DFT results

When Ru₂AgCu₃ in Amm2 (uniaxial strain ∥ [001]: -1.5%) is calculated with r2SCAN+SOC, the mean atomic volume is 13.3 Å^3/atom.

When Ti₂TaV₃C₄ in P-3m1 (external pressure of 4 GPa) is calculated with MACE-MPA-0 (machine-learned potential), the mean atomic volume is 11.5 Å^3/atom.

We ran r2SCAN+D3(BJ) on In₅SbSe₉ in P31m and found that its enthalpy of formation is -0.62 eV/atom.

We ran r2SCAN on Mg₇Sn in Fm-3m (biaxial ε_∥ = +2%, (001) plane) and found that its density is 2.623 g/cm³, its mean NN distance is 3.164 angstrom, its d_min(Mg–first shell) is 3.164 angstrom, its maximum distance from Mg to its first-shell neighbors is 3.230 angstrom and its out-of-plane strain ε_⊥ for the (001) orientation is -2.206 %.

When Sb₂Se₃ in R-3m (external pressure of 2 GPa) is calculated with r2SCAN, the lattice constant a is 4.116 angstrom, the cell length c is 25.01 angstrom, the density is 6.520 g/cm³, the mean NN distance is 2.877 angstrom and the average of the 3 shortest interatomic distances from the Sb site is 2.889 angstrom. In experiments on Sb2Se3 (Pnma) at ambient pressure, the density is 5.81 g/cm³ (300 K). In experiments on Sb2Se3 (R-3m), a = 4.02 Å (film, 15 nm, RHEED).

When ordered Ni₃Sn₀.₂₅Si₀.₇₅ in P4/mmm is calculated with HSE06, the enthalpy of formation is -0.33 eV/atom.

We ran r2SCAN on Mo₆W₅Ru in Immm and found that its DOS within ~0.4 eV of E_F is 0.726 states/eV per atom.

We ran HISS on CoPt3 in P4/nmm (remark: doubtful) and found that its maximum local spin moment is 2.131 Bohr magnetons. Experimentally, CoPt3 (Cu3Au type, Pm-3m) has an ordered moment of 1.64 μB (for Co, atomically ordered).

When CsRbI₂O₆ in Pm is calculated with PBEsol, the onset energy of strong light absorption (abs. coeff. 10/μm) is 3.254 eV, the reflectance at 589 nm is 14.87 %, the index of refraction at 589 nm is 2.255, the extinction coefficient at 589 nm is 0.000, the index of refraction at 193 nm is 1.883 and the extinction coefficient at 193 nm is 0.668.

When Nb₂Au in I4/mcm is calculated with PBEsol (remark: without LO-TO splitting), the highest Γ-point phonon frequency is 266 1/cm.

When Ge in P43212 (+1% biaxial strain in the (001) plane) is calculated with HSE06, the mean atomic volume is 20.9 Å^3/atom. When unstrained Ge (P43212) is measured, the volume is 20.45 Å³/atom (diffraction).

When AuCl3 in P21/c (+4.5% shear strain between [001] and [010]) is calculated with M08-HX, the onset energy of strong light absorption (abs. coeff. 10/μm) is 5.455 eV, the reflectance at 589 nm is 10.21 %, the index of refraction at 589 nm is 1.939, the extinction coefficient at 589 nm is 0.000, the index of refraction at 193 nm is 1.674 and the extinction coefficient at 193 nm is 0.958.

We ran rev-vdW-DF2 on MnTe₂ in R-3m and found that its enthalpy of formation is -0.18 eV/atom. As measured, MnTe2 (Pa-3) has a formation enthalpy of -125.6 kJ/mol.

We ran PBEsol on Ca₄Co₃Ir₃Pb₂ in R-3m (+3% biaxial (0001) strain at constant perpendicular cell length) and found that its DOS within ~0.4 eV of E_F is 1.038 states/eV per atom, its spin polarisation in the vicinity of the Fermi level is -37.16 %, its maximum local spin moment is 1.316 Bohr magnetons, its E_strained − E_unstrained is 23.70 meV atom⁻¹ and its mean biaxial stress (tension positive) is 6.433 GPa.

When TaMoS₂Se₂ in R3m is calculated with r2SCAN+D3(BJ), the mean atomic volume is 19.8 Å^3/atom.

When MgNiSn₂O₆ in R3 is calculated with PBEsol, the net magnetic moment μ is 0.20 Bohr magnetons per atom.

We ran MS0 on MoCo₂Al in Fm-3m (up-up-down-down magnetic structure) and found that its net magnetic moment μ is 0.00 Bohr magnetons per atom.

When delafossite PdCoO₂ in R-3m is calculated with PBEsol, the DOS within ~0.2 eV of E_F is 0.168 states/eV per atom and the mean carrier speed at the Fermi energy is 5.120 10⁵ m/s.

When PtCoGa in C2/m is calculated with TM, the DOS within ~0.2 eV of E_F is 0.581 states/eV per atom, the spin polarisation in the vicinity of the Fermi level is -47.60 % and the maximum local spin moment is 1.545 Bohr magnetons.

We ran rev-vdW-DF2 on Pb₃Te₄ in R-3m and found that its density is 7.824 g/cm³, its mean NN distance is 3.158 angstrom, its lattice constant a is 4.474 angstrom, its cell length c is 41.58 angstrom and its average of the 6 shortest interatomic distances from the Pb site is 3.211 angstrom.

When BeCu₂PbTe₄ in Ama2 is calculated with PBEsol, the mean atomic volume is 27.3 Å^3/atom.

We ran LDA on WAs in Cmcm (biaxial ε_∥ = +3%, (001) plane) and found that its DOS within ~0.4 eV of E_F is 0.599 states/eV per atom, its E_strained − E_unstrained is 20.58 meV atom⁻¹ and its mean biaxial stress (tension positive) is 3.929 GPa.

We ran r2SCAN+SOC on TiSb₃P in Pm (uniaxial strain ∥ [010]: +3%) and found that its DOS within ~0.2 eV of E_F is 0.648 states/eV per atom.

We ran r2SCAN on BaIrRhP₂ in I-4m2 and found that its softest optical mode frequency at q = 0 (negative if unstable) is 76.23 1/cm.